DFT results

Nb<sub>3</sub>TaCN<sub>3</sub> (P3m1, No. 156) | SevenNet-0 (machine-learned potential) | lowest optical phonon at the zone centre (negative if imaginary) 29.92 cm⁻¹
MgCa<sub>2</sub>AsSb (Cmc2<sub>1</sub>, No. 36), at 4 GPa | r²SCAN | longest distance from Sb to its first shell of neighbours 3.186 Å | change in volume -7.854 %
InScAl3N5 (R3m), -1.2% uniaxial strain along [0001] | DFT-LDA | calculated band gap 1.79 eV
SnCo<sub>2</sub>LaSi (I4mm, No. 107) | PET-OMat-S (machine-learned potential) | lowest optical phonon at the zone centre (negative if imaginary) 123.2 cm⁻¹
Ga<sub>3</sub>Ti<sub>4</sub> (P6/mmm, No. 191) | optB86b-vdW | calculated band gap 0.00 eV
TaLu<sub>2</sub>LiO<sub>6</sub> (P2<sub>1</sub>/c, No. 14) | DFT-LDA | mean electron effective mass 1.20 electron masses
AlPtRhMn (F-43m, No. 216), on the lattice of MnCoPtAl | PBEsol+DMFT | largest lasting moment of a d shell in the paramagnet 3.813 μB | largest instantaneous moment of a d shell 3.929 μB
Ti<sub>2</sub>LiAs<sub>3</sub> (P-4m2, No. 115) | GGA-PBEsol | calculated band gap 0.00 eV
graphite (C) (P63/mmc) | DFT-LDA | lowest optical phonon at the zone centre (negative if imaginary) 45.39 cm⁻¹
AlRbSi (P-6m2, No. 187) | GAM (remark: without LO-TO splitting) | highest zone-center phonon frequency 436 cm⁻¹
TiNbB<sub>4</sub> (P6/mmm, No. 191) | GGA-PBEsol | volume 8.7 Å³ per atom
Cu<sub>3</sub>Nb<sub>2</sub> (Immm, No. 71) | r²SCAN (remark: without LO-TO splitting) | highest zone-center phonon frequency 230 cm⁻¹
Hf4AlSnC2 (P-6m2) | r²SCAN+SOC | volume 16.9 Å³ per atom
MgScZr2N (P4/mmm) | PET-MAD-S 1.6 (machine-learned potential) | volume 18.2 Å³ per atom
AlNaSe<sub>2</sub>O<sub>8</sub> (C2/m, No. 12) | r²SCAN | density 3.683 g/cm³ | mean distance to the nearest neighbour 1.720 Å | lattice constant a 8.072 Å | lattice constant b 5.309 Å | lattice constant c 7.076 Å | β of the conventional cell 92.47 °
fluorite CdF<sub>2</sub>, -1.5% uniaxial strain along [111] | r²SCAN | volume 13.1 Å³ per atom [expt.: unstrained CdF2 (Fm-3m): volume 13.03 Å³/atom (diffraction)]
ZnMgGeSiP<sub>4</sub> (I-4, No. 82) | SevenNet-l3i5 (machine-learned potential) | bulk modulus 70 GPa
AlTaTiN (P-6m2, No. 187) | r²SCAN | density of states within about 0.2 eV of the Fermi level 0.384 states/eV per atom
AlScN<sub>2</sub> (R3m, No. 160), -2% biaxial strain in the (11-20) plane | HSE | calculated band gap 4.11 eV
Pb5S2Se2Te (R3m), -1% uniaxial strain along [0001] | HSE | calculated smallest direct gap 0.840 eV | energy relative to the unstrained cell 0.459 meV/atom | uniaxial stress, positive in tension -0.499 GPa
Heusler-type Mn<sub>3</sub>Si, -2.4% uniaxial strain along [001] | PET-OMat-S (machine-learned potential) | volume 11.0 Å³ per atom [expt.: unstrained Mn3Si (Fm-3m): volume 11.71 Å³/atom (diffraction)]
CoZr<sub>2</sub>Ge (P2<sub>1</sub>/m, No. 11) | r²SCAN+rVV10 | volume 17.6 Å³ per atom
BaNd<sub>3</sub>N (Pm-3m, No. 221) | HSE | net magnetic moment 2.21 μB per atom
K3RbCu2Sb2 (Pm, no. 6) | GGA-PBEsol | density 3.689 g/cm³ | mean distance to the nearest neighbour 3.019 Å | lattice constant a 6.400 Å | lattice constant b 6.199 Å | lattice constant c 6.802 Å | β of the conventional cell 107.0 °